Simulation summary

Crystal; Space group; Case; expt.; Theory; Remark; Result
sodium copper oxide (NaCuO₂); No. 63; neutral point defect Naᵢ, relative to the pure elements, supercell of 32 atoms; -; PBEsol; doubtful; E_form -1.4 eV
CdZnSSe; P3m1; neutral H interstitial, 36-atom cell, from the pure elements; -; PBE+D3(BJ); doubtful: it includes the strain energy of another functional's geometry; E_form 1.9 eV
ZrSi₅N₈; No. 82; -; -; PBE; -; "cell parameter a 6.715 Å; unit-cell parameter c 6.657 Å"
CsCu2Br3; Cmcm; neutral Cu-on-Br antisite (4-fold site), 24-atom cell; -; PBE; -; "average outward breathing displacement of the defect's nearest neighbours -0.424 Å; largest host-atom relaxation distance 0.520 Å"
Na₄Br₃F; No. 221; -; -; vdW-DF-cx; -; "hole eff. mass (directional harmonic avg.) 1.880 m0; Voigt–Reuss–Hill shear modulus 14.30 GPa; Young's modulus (Voigt–Reuss–Hill average) 35.64 GPa; frequency of the highest optical mode at Γ in the computed cell 215.9 cm^-1; νH 0.246; longitudinal wave speed cL in a polycrystal 3.780 km s⁻¹"
ferroelectric LiNbO₃; -; -; volume 10.55 Å³/atom (diffraction); PBEsol; -; V/N 11 Å^3/atom
scandium indium nitride (Sc₄In₃N₇); No. 12; neutral point defect V_Sc (site 1 of 2), calculated in a cell of 42 atoms; -; PBEsol; -; largest atomic spin magnetic moment 0.164 μB
1T-TiSe₂; -; freestanding sheet, 2 layers thick; -; r2SCAN; -; work function φ 5.5 eV
scandium gallium oxide (ScGaO₃); No. 155; -; -; PBE; doubtful; hole eff. mass (directional harmonic avg.) 1.433 m0
indium gallium arsenide (InGa₂As₃); No. 8; neutral point defect V_As (next to 1 Ga and 3 In), +0.8% equibiaxial strain in (10-10) ∥ cubic {211}, supercell size: 24 atoms; -; r2SCAN; doubtful: the moment doesn't fit the electron count, so bands are partly filled on this k-mesh; "net spin magnetization integrated over the cell 0.504 μB; largest atomic spin magnetic moment 0.043 μB"
NaCl-type MgSe; -; (110) slab, film 9.7 angstroms in thickness; bulk MgSe (zinc blende, F-43m): band gap 4.05 eV (300 K); vdW-DF; -; computed minimum direct band gap 0.672 eV
β-CdH₂O₂; -; freestanding sheet, 2 layers thick; -; HSE06@PBE; -; electron affinity (EA) 2.0 eV